Computed values

1. InSb-IV [Cmcm]: r²SCAN+rVV10 volume 27.9 Å³ per atom; vs lab value: InSb (F-43m): volume = 33.85 Å³/atom (diffraction)
2. Ge3Mn10Sn3(10-10) surface [P-62m]: DFT (r2SCAN) surface energy 0.89 J/m²